Lu1 O3 Y1 in P6$_{3}$/mmc / PET-OMAD-S (machine-learned potential) / volume 14.8 Å³ per atom
dolomite-type BaB$_{2}$SnO$_{6}$ / r²SCAN / volume 13.0 Å³ per atom
Zr$_{2}$TlC MAX phase, under biaxial strain of -1.5% in the (11-20) plane / PET-OMAD-S (machine-learned potential) / volume 17.6 Å³ per atom
Cd1 Mg2 O3 in Immm / SevenNet-l3i5 (machine-learned potential) / volume 11.1 Å³ per atom
Bi1 Ga1 In2 Sb2 in Imm2, ε_[001] = -1.5%, uniaxial / PET-OMat-S (machine-learned potential) / volume 35.4 Å³ per atom
tetragonal SrRuO$_{3}$ in I4/mcm / DFT-LDA / volume 11.6 Å³ per atom; vs expt.: SrRuO3 (Pnma): volume = 12.08 Å³/atom (diffraction)
PtPdSi2 in Pmc21, -1% uniaxial strain along [001] / GGA-PBEsol / volume 14.7 Å³ per atom
Cu1 In2 O4 in I4/mmm / MACE-MPA-0 (machine-learned potential) / volume 11.9 Å³ per atom; vs expt.: volume = 13.51 Å³/atom (diffraction)
cubic perovskite CsPbBr$_{3}$, ε_[110] = -3%, uniaxial / PET-OMAD-S (machine-learned potential) / volume 40.3 Å³ per atom; vs expt.: unstrained CsPbBr3 (Pm-3m): volume = 40.45 Å³/atom (diffraction)
MoPt2-type WPt$_{2}$ / vdW-DF-cx / volume 15.1 Å³ per atom
wurtzite GaN in P6$_{3}$mc / vdW-DF-C09 / volume 11.6 Å³ per atom; vs expt.: volume = 11.52 Å³/atom (diffraction)
PdTe in P42/m / GGA-PBEsol / volume 23.6 Å³ per atom; vs expt.: PdTe (P63/mmc): volume = 21.17 Å³/atom (diffraction)
wurtzite CuI, ε_[0001] = +3%, uniaxial / AM05 / volume 26.7 Å³ per atom; vs expt.: unstrained CuI (P63mc): volume = 28.51 Å³/atom (diffraction)
Al1 Bi1 Ni6 in Pmm2 / GGA-PBE / volume 12.7 Å³ per atom
Pb7 S4 Se3 in R-3m / GGA-PBEsol / volume 26.8 Å³ per atom
K2 Nb1 O6 Ta1 in P-31c / GGA-PBE / volume 15.8 Å³ per atom
Ag1 Al1 in Pm / GGA-PBEsol / volume 16.2 Å³ per atom; vs expt.: Ag1 Al1 (R-3m): volume = 17.18 Å³/atom (diffraction)
O4 Ti1 W1 in Pmn2$_{1}$, under biaxial strain of -1% in the (001) plane / r²SCAN / volume 10.8 Å³ per atom
Ba2 In2 O5 in Pmm2 / GGA-PBEsol / volume 16.6 Å³ per atom; vs expt.: Ba2 In2 O5 (Ima2): volume = 16.97 Å³/atom (diffraction)
Sc2Ge2Te5 in P-3m1, +2.4% biaxial strain in the (0001) plane / DFT-LDA / volume 28.0 Å³ per atom
wurtzite GaAs / GGA-PBE / volume 24.0 Å³ per atom; vs expt.: GaAs (F-43m): volume = 22.59 Å³/atom (diffraction)
K1 Li1 Se1 in P4/nmm, ε_[100] = -0.8%, uniaxial / GGA-PBEsol / volume 23.7 Å³ per atom; vs expt.: unstrained K1 Li1 Se1 (P4/nmm): volume = 24.62 Å³/atom (diffraction)
Co1 Fe1 Ni2 in I-4m2 / EAM (force field) / volume 11.1 Å³ per atom
Al1 C3 Mo4 in P6$_{3}$/mmc / r²SCAN / volume 12.1 Å³ per atom